Ni₂PTe₂ in P6₃/mmc by HSE06+D3(BJ) (remark: doubtful: it includes the strain energy of another functional's geometry) => formation energy -0.32 eV per atom
PdCu2In in P4/mmm, neutral Pd-on-In antisite, 32-atom cell by rev-vdW-DF2 => near-Fermi-level density of states (DOS, window half-width ≈ 0.4 eV) 0.335 states/eV per atom
Pt₂Si in P31m, Cr substitutional on Si (site 1 of 2), 1 in 9 by optB88-vdW => near-Fermi-level density of states (DOS, window half-width ≈ 0.4 eV) 0.377 states/eV per atom, spin polarization P close to the Fermi level 38.40 %, total spin magnetic moment of the cell 2.348 μ_B, highest spin magnetic moment among all atomic sites 2.330 μ_B
Fe2Ge in I4/mmm, (110) surface, 10.8 Å film by hybrid DFT (HSE06) => magnetic moment 1.94 Bohr magnetons per atom
IrBiSb in P2₁/c, (100) surface plane, 6.1 Å film by DFT (r2SCAN) => mean nearest-neighbour distance 2.596 Å, extent of the slab's atomic coordinates along the surface normal 4.155 Å, minimum interatomic distance 2.551 Å
Sr5Tl3 in Fmmm, Sn substituting for Tl (10-fold site), 1 in 12 by hybrid DFT (HSE06) => energy of substitution -0.80 eV
SnHgS₂ in P1̄, (100) surface plane, 3.7 Å film by DFT-PBEsol => specific surface energy 0.27 J/m2
SnGe4Si9 in R3m, neutral Ge-on-Si antisite (site 8 of 9), 42-atom cell by DFT (LDA) => near-Fermi-level density of states (DOS, window half-width ≈ 0.4 eV) 0.085 states/eV per atom
Se in Pm-3m, (111) surface, 9.7 Å film by hybrid DFT (HSE06) => calculated electronic band gap 0.20 eV; vs measured: bulk Se (trigonal): band gap = 1.8 eV (300 K, direct)
V₅Mo₃ in P4/mmm, (110) surface plane, 4.3 Å film by MACE-MPA-0 (machine-learned potential) => specific surface energy 2.41 J/m2
MnFeHfSi₂ in I4̄m2, (100) surface plane, 3.7 Å film by hybrid DFT (HSE06) => magnetic moment 1.05 Bohr magnetons per atom
Y₃Ir in Pnma, (010) surface plane, 13.8 Å film by hybrid DFT (HSE06) => calculated electronic band gap 0.00 eV; vs measured: bulk Y3Ir (Pnma): band gap = 0 eV (metallic, no gap)